Within HSE06, a neutral Se-on-Tl antisite in TlCuSe (P4/nmm) (24-atom cell) is found to have a calculated largest gap near E_F of 0.866 eV and a calculated energy gap between occupied and unoccupied states of 0.000 eV. Experiment gives TlCuSe (P4/nmm) a band gap of 0.56 eV (polycrystal, doped, Arrhenius fit of Hall carrier density).
Sn_V in tetragonal FeVO4 (iron vanadate) (I-4m2) (1 in every 4 substituted) was studied in HSE06, where its calculated largest gap near E_F equals 2.737 eV, its calculated energy gap between occupied and unoccupied states equals 0.232 eV, its M_tot per cell equals 1 μ_B and its largest atomic spin magnetic moment equals 4.068 μ_B. When undoped FeVO4 (P-1) is measured, the optical gap is 2.1 eV.
Within DD-r2SCANH, monoclinic As2 O8 Sr1 Zr1 (C2/m) is found to have a calculated largest gap near E_F of 7.154 eV and a calculated energy gap between occupied and unoccupied states of 7.154 eV.
Within HSE06+D3(BJ), Bi_S (site 2 of 2) in trigonal Ga3 S1 Se2 (P3m1) (1 in every 6 substituted) is found to have a calculated largest gap near E_F of 1.179 eV, a calculated energy gap between occupied and unoccupied states of 0.000 eV and a largest atomic spin magnetic moment of 0.230 μ_B.
Within HSE06, Zn_V^× (7-fold site) in orthorhombic ZnV2O6 (zinc metavanadate) (Amm2) (supercell of 36 atoms) (remark: doubtful) is found to have a calculated largest gap near E_F of 1.589 eV. Experimentally, undoped ZnV2O6 (C2/m) has a band gap of 2.09 eV (powder, diffuse reflectance).
Se_O in magnesium aluminate spinel (Fd-3m) (12.5% Se-doped) was studied in DD-r2SCANH, where its calculated largest gap near E_F equals 5.429 eV and its calculated energy gap between occupied and unoccupied states equals 5.429 eV.
orthorhombic Ge1 Ni1 O4 Zn1 (Cmcm) was studied in DD-RSH-CAM (remark: not the ground state), where its calculated largest gap near E_F equals 4.703 eV, its calculated energy gap between occupied and unoccupied states equals 4.703 eV and its largest atomic spin magnetic moment equals 1.857 μ_B.
Within HSE06, monoclinic Cs1 K1 Mg1 Pb1 (P2_1/m) is found to have a calculated largest gap near E_F of 0.398 eV and a calculated energy gap between occupied and unoccupied states of 0.398 eV.
Within OFR2, Al_Si in monoclinic Ag2 Se1 Si1 Te2 (Cm) (1 in every 6 substituted) is found to have a calculated largest gap near E_F of 0.430 eV and a calculated energy gap between occupied and unoccupied states of 0.000 eV.
Pd_Ir in cubic Br6 Cs2 Ir1 K1 (Fm-3m) (1 in every 4 substituted) was studied in SCAN0 (remark: doubtful), where its calculated largest gap near E_F equals 1.383 eV and its calculated energy gap between occupied and unoccupied states equals 1.383 eV.
Within HSE06, monoclinic Na2CS3 (sodium trithiocarbonate) (C2/c) is found to have a calculated largest gap near E_F of 2.206 eV and a calculated energy gap between occupied and unoccupied states of 2.206 eV.
Al6PAsSb4 (P1) was studied in DD-r2SCANH, where its calculated largest gap near E_F equals 1.625 eV and its calculated energy gap between occupied and unoccupied states equals 1.625 eV.
Pb5SnS5Se (P3m1) was studied in HSE06, where its calculated largest gap near E_F equals 0.644 eV and its calculated energy gap between occupied and unoccupied states equals 0.644 eV.
Pb_Ba (9-fold site) in tetragonal Ba4 Hf3 O10 (I4/mmm) (1 in every 8 substituted) was studied in r2SCANh, where its calculated largest gap near E_F equals 4.491 eV and its calculated energy gap between occupied and unoccupied states equals 4.491 eV.
Within HSE06, Cu_Pb in orthorhombic Ba1 Hf2 O6 Pb1 (Amm2) (1 in every 4 substituted) is found to have a calculated largest gap near E_F of 3.090 eV, a calculated energy gap between occupied and unoccupied states of 3.090 eV, a M_tot per cell of 1 μ_B and a largest atomic spin magnetic moment of 0.725 μ_B.
tetragonal Ba2 Lu2 O5 (P4/mmm) was studied in HSE06, where its calculated largest gap near E_F equals 3.454 eV and its calculated energy gap between occupied and unoccupied states equals 3.454 eV.